[r2SCAN] Ti3BN in Pmn2_1: calculated band gap = 0.00 eV
[r2SCANh] Mg16Sb8N23F in P1: calculated band gap = 2.37 eV
[r2SCAN+rVV10] LiAgMg2Pd(PO4)2(SO4) in C2/c: calculated band gap = 1.27 eV
[HSE06] Mg2GeTe4 in Fd-3m: calculated band gap = 0.00 eV
[HSE06] Cu2GaAlO4 in P2/c: calculated band gap = 2.95 eV; vs observed: CuAl0.5Ga0.5O2 (alloy, R-3m): band gap 2.84 eV (optical absorption)
[PBEsol] Ca2Pd6B in Fm-3m: calculated band gap = 0.00 eV
[r2SCAN] MgPd4Cd3 in I4/mmm: calculated band gap = 0.00 eV
[HSEsol] Sn2Ge5Si in I-4: calculated band gap = 0.69 eV
[DD-RSH-CAM with spin-orbit coupling] AcVO4 in I4_1/amd: calculated band gap = 6.44 eV
[an optimally tuned hybrid with spin-orbit coupling] Na2ZnH2Te in Pnma: calculated band gap = 4.04 eV
[DD-r2SCANH with spin-orbit coupling] Cd2Zn3I8 in P2_1/m: calculated band gap = 3.81 eV
[r2SCAN] Sc2Ni in Fd-3m: calculated band gap = 0.00 eV; vs observed: band gap 0 eV (fcc, a metal, no gap)
[r2SCAN] Hf2AlC in Cmcm: calculated band gap = 0.00 eV
[HSEsol] Sc8(CN2)3N6 in P-31m: calculated band gap = 3.03 eV
[DD-RSH-CAM with spin-orbit coupling] kesterite CZSiS: calculated band gap = 3.66 eV; vs observed: Cu2ZnSiS4 (α, orthorhombic): band gap 3.04 eV
[HSE06] clinoenstatite-type magnesium metagermanate: calculated band gap = 4.55 eV; vs observed: MgGeO3 (Pbca): optical gap 5.68 eV (polycrystal, 295 K, diffuse reflectance)
[HSE06] Bi8In3IrTa3SbO28 in P1: calculated band gap = 2.31 eV
[HSE06] Na23Sb7S31 in C2: calculated band gap = 2.15 eV
[HSE06] SrLaZnTaO6 in P2_1: calculated band gap = 5.66 eV
[G0W0 with spin-orbit coupling] Zn6In5GaAs6Te6 in P1: calculated band gap = 1.21 eV
[HSE06] TiCuAuIn in F-43m, spin polarisation off: calculated band gap = 0.00 eV
[HSE06] BaLu2O4 in Pnma: calculated band gap = 4.71 eV
[r2SCAN] Ni5Ga2C in Cmmm: calculated band gap = 0.00 eV
[DD-RSH-CAM with spin-orbit coupling] BaAgScSeS2 in P2_1/m: calculated band gap = 1.60 eV
[HSE06] Nb2WO8 in Pmmn: calculated band gap = 3.09 eV
[HSE06] BaZnOS (barium zinc oxysulfide) in Cmcm: calculated band gap = 3.41 eV; vs observed: band gap 3.9 eV (powder, diffuse reflectance)
[HSE06] Sc7VO12 in C2/c: calculated band gap = 3.56 eV
[HSE06] Ba2Ge5N8 in Pmn2_1: calculated band gap = 3.45 eV
[r2SCAN+U] Na2VSi2O7 in C2/c: calculated band gap = 1.19 eV
[HSEsol] Tl3VO4 in Imm2: calculated band gap = 3.29 eV
[HSE06 with spin-orbit coupling] B14As3P11 in P-4m2: calculated band gap = 1.53 eV
[HSE06] GdSb12As11Te36 in Cm: calculated band gap = 0.58 eV